crystal	symmetry	case	functional	remark	theoretical E$_g$ [eV]	measured
Ba2TiPbO6	P4/mmm	-	WC	-	0.18	-
PbGe$_3$Se$_4$	Cm	-1% equibiaxial strain in (010)	HSE06	-	0.51	-
AlGa$_2$InP$_4$	Pm	uniaxial strain ∥ [001]: -2%	HSE06@PBE	-	1.94	-
CuLiS	P6$_3$/mmc	+1% equibiaxial strain in (0001)	PBE	-	0.71	CuLiS (phase not stated): optical gap 2.5 eV (forbidden direct transition assumed, sputtered film, optical transmission and reflection)
Zn$_3$CaO$_4$	Amm2	+1% equibiaxial strain in (010)	PBEsol	-	1.11	-
ZnCr2Se4	Fd-3m	-	HSEsol	-	1.07	band gap 1.28 eV (cubic normal spinel, single crystal, 300 K, optical)
Ti3MoAl8	Amm2	+1.5% uniaxial strain along [100]	TPSS	-	0.00	-
cubic HfO$_2$	-	-	SCAN	-	4.27	HfO2 (monoclinic, P21/c): band gap 5.7 eV
BiSbSe2Te	-	sheet, -2% biaxial strain in its plane	SCAN	-	1.07	-
CuZr	Pm-3m	+2% biaxial strain in the (111) plane	r2SCAN	-	0.00	-
SnZrSe$_4$	-	isolated sheet	AM05	-	0.00	-
Ti2TaRu3	P4/mmm	-	PBE	-	0.00	-
SrZrFe4	F-43m	at 8 GPa	r2SCAN	-	0.00	-
SnZrHf$_2$Se$_8$	-	isolated sheet, biaxial strain ε$_∥$ = -1%	PBEsol	-	0.00	-
NbTa$_2$Si$_6$	C222	+2% equibiaxial strain in (001)	RPBE	-	0.00	-
Cd$_6$Se$_5$Te	P3m1	-	revPBE	-	0.17	-
thenardite (Na$_2$SO$_4$)	-	+3% equibiaxial strain in (001)	HSE06@PBE	-	6.91	-
Hf$_2$ZnMgO$_6$	R3	-	HSE06	-	6.30	-
SnGe$_9$	Imm2	-1% equibiaxial strain in (100)	PBE	-	0.00	Ge0.9Sn0.1 (alloy, Fd-3m): smallest direct gap 0.53 eV (film, 59 nm, 82 K, photovoltage spectroscopy)
InS	-	isolated sheet, biaxial strain ε$_∥$ = +0.5%	LDA	-	1.91	-
WMoS2Se2	P-6m2	+1% biaxial strain in the (0001) plane, other dimensions held	HSE06@PBE	-	1.24	WMoS2Se2 (alloy, P63/mmc): optical gap 1.74 eV (nanostructure, UV-Vis absorbance)
hexagonal perovskite MgCsCl$_3$	-	-0.5% equibiaxial strain in (0001)	PBE0@PBE	-	7.24	unstrained MgCsCl3 (P63/mmc): band gap 8.5 eV
TeSe	P3$_2$21	+1.6% equibiaxial strain in (0001)	GW (G0W0 from PBE)	-	0.55	unstrained Se0.5Te0.5 (alloy, P3121): optical gap 0.75 eV (approximate, nominal composition, optical absorption)
BeO	F-43m	+1.6% biaxial strain in the (111) plane	PBE0@PBE	-	9.23	unstrained BeO (P63mc): band gap 10.4 eV
Rb$_3$CsH$_4$	Pm-3m	uniaxial strain ∥ [110]: +0.75%	HSE06@PBE	-	3.37	-
FeCo4	I4/mmm	+2% uniaxial strain along [100]	PBEsol	-	0.00	-
WMoS3Se	P3m1	-2.25% biaxial strain in the (0001) plane	GFN1-xTB (tight binding)	doubtful: it relaxed to a cell whose proportions differ from the given one's by over 8%	1.07	-
TiSiC$_2$	P3m1	-	PBE	-	0.45	-
wurtzite CdSe	-	-	HSE06@PBE	-	1.45	band gap 1.7 eV (hexagonal)
Pb$_2$Pt	P31m	-	LDA	-	0.00	-
SnF$_2$	P4$_1$2$_1$2	relaxed from P212121	HSE06@PBE	-	4.15	-
SnHfCa$_2$O$_6$	C2/m	-	LDA	-	4.14	-